First-principles data

H$_{4}$NF [P6$_{3}$mc] (under biaxial strain of +1% in the (0001) plane) was studied in r2SCAN (remark: without LO-TO splitting), where its highest zone-center phonon equals 3181 cm⁻¹. As measured, unstrained H4NF (P63mc) has a highest zone-centre phonon of 2876 cm⁻¹ (powder, Raman spectroscopy). Cd$_{5}$SSe$_{2}$Te$_{2}$ [R3m] (-0.5% axial strain in the [0001] direction) was studied in Stillinger-Weber (force field), where its volume equals 29 Å³ per atom. Within PBEsol, the niobium vanadium nitride NbVN$_{2}$ [P-6m2] is found to have a density of states within about 0.4 eV of the Fermi level of 0.174 states/eV per atom and an energy relative to the P-6 order of 7.176 meV/atom. the aluminum indium oxide AlInO$_{3}$ [R3c] was studied in LDA (remark: doubtful: it includes the strain energy of another functional's geometry), where its formation energy equals -2.6 eV per atom. Within PBE, the strontium zirconium tin oxide Sr$_{2}$ZrSnO$_{6}$ [Pmm2] (remark: doubtful) is found to have a hole mass (harmonic mean over directions) of 1.405 m_e. Within PET-OMAD-S (machine-learned potential), the strontium hafnium titanium oxide Sr$_{2}$HfTiO$_{6}$ [Fm-3m] (under biaxial strain of +2% in the (001) plane, other dimensions fixed) is found to have an energy relative to the unstrained cell of 12.53 meV/atom and a mean in-plane stress, positive in tension of 7.490 GPa. β-LiPb [Pm-3m] (-2.4% uniaxial strain along [110]) was studied in PET-MAD-S 1.6 (machine-learned potential), where its volume equals 22 Å³ per atom. In the lab, unstrained LiPb (Pm-3m) shows a volume of 21.84 Å³/atom (diffraction). Within SevenNet-l3i5 (machine-learned potential), the hafnium zirconium titanium oxide Hf$_{3}$Zr$_{3}$Ti$_{2}$O$_{16}$ [C2] is found to have a lowest optical phonon at the zone centre (negative if imaginary) of 53.80 cm⁻¹. Cu$_{4}$Al$_{3}$ intermetallic [C2/m] (under biaxial strain of +2% in the (001) plane) was studied in r2SCAN, where its longest distance from Cu to its first shell of neighbours equals 2.793 Å and its strain normal to the (001) plane equals -3.390 %. Within PBEsol, PdHgO2 [P21/c] is found to have a formation energy of -0.5 eV per atom. Within PET-OMat-S (machine-learned potential), ordered AlAs$_{0.5}$Sb$_{0.5}$ [P-4m2] is found to have a formation energy of -0.3 eV per atom. Within PBEsol, the scandium indium aluminum nitride Sc$_{2}$InAlN$_{4}$ [Pmmm] is found to have a volume of 11 Å³ per atom. the aluminum tantalum niobium oxide Al$_{2}$TaNbO$_{8}$ [Cm] (under biaxial strain of +1.5% in the (001) plane) was studied in PBE, where its calculated smallest direct gap equals 3.773 eV. the lithium manganese vanadium oxide Li$_{2}$MnV$_{3}$O$_{8}$ [R3m] (P = 2 GPa, initial space group R3) was studied in LAK, where its calculated band gap equals 0.5 eV. Within SevenNet-0 (machine-learned potential), Nb$_{2}$CN [Imm2] (under biaxial strain of +0.5% in the (001) plane) is found to have an energy relative to the unstrained cell of 1.036 meV/atom and a mean in-plane stress, positive in tension of 2.878 GPa. Within vdW-DF-C09, 1T-TiSe$_{2}$ (remark: without LO-TO splitting) is found to have a highest zone-center phonon of 308 cm⁻¹.